First-principles data

TiAuAl in P-62m, No. 189; DFT-LDA; atomic volume: 15.9 A^3/atom
Mg3Ru in P63/mmc, No. 194; DFT-LDA; atomic volume: 16.6 A^3/atom
MgMnO3 in R-3; SevenNet-l3i5 (machine-learned potential) (remark: not the ground state); atomic volume: 10.1 A^3/atom
Nb2Mo3 in R-3m, No. 166, at 4 GPa; PET-OMAD-S (machine-learned potential); atomic volume: 15.8 A^3/atom
BaLa2SnO6 in R3, No. 146; DFT-LDA; atomic volume: 16.2 A^3/atom
TaAsO in P21/c, No. 14; GGA-PBEsol; atomic volume: 15.2 A^3/atom
SnPt3Se8 in C2/m; rVV10; atomic volume: 23.0 A^3/atom
CsRbO2Cl in Cm, No. 8; HSE; atomic volume: 30.0 A^3/atom
Tl2Ga2AlAs5 in I-4m2, No. 119; r²SCAN; atomic volume: 25.7 A^3/atom
Cd4HgS4Se in R3m, No. 160; GGA-PBEsol; atomic volume: 25.5 A^3/atom
CsLiSeO4 in F-43m; r²SCAN; atomic volume: 19.3 A^3/atom
YNi in P21/m, No. 11; N12; atomic volume: 19.6 A^3/atom; vs expt.: YNi (Pnma): volume 20.34 Å³/atom (diffraction)
Pb2CdS2Se in P-3m1, No. 164; OFR2; atomic volume: 24.5 A^3/atom
PdCu4Sb in F-43m, No. 216, at 4 GPa; r2SCAN+rVV10; atomic volume: 13.3 A^3/atom
Nb2Ni3RhAl6 in I4mm, No. 107; r²SCAN; atomic volume: 13.6 A^3/atom
MgCd4Se5 in R3m, +2.4% biaxial strain in the (0001) plane; r2SCAN+D3(BJ)-ATM; atomic volume: 28.7 A^3/atom
MgSc2SeSTe2 in P1, No. 1; MACE-MPA-0 (machine-learned potential); atomic volume: 32.8 A^3/atom
HfTiAl6 in P-6m2, No. 187; GGA-PBEsol; atomic volume: 16.2 A^3/atom
Sn3SiO8 in C2/m, No. 12; r²SCAN; atomic volume: 10.9 A^3/atom
AlSc2In3N6 in P3m1, No. 156; r²SCAN; atomic volume: 11.5 A^3/atom
Ba2SrIn2 in P-3m1, No. 164; HSE; atomic volume: 43.6 A^3/atom
Sr2PtH4 in I4/mmm, No. 139; B3PW91; atomic volume: 14.9 A^3/atom
In3AlPAs3 in R3m, No. 160, under uniaxial strain of -3% in the [1-100] direction; r2SCAN+D4; atomic volume: 25.7 A^3/atom
RbInO2 in R-3m, No. 166, under uniaxial strain of +3% in the [0001] direction; BEEF-vdW; atomic volume: 16.8 A^3/atom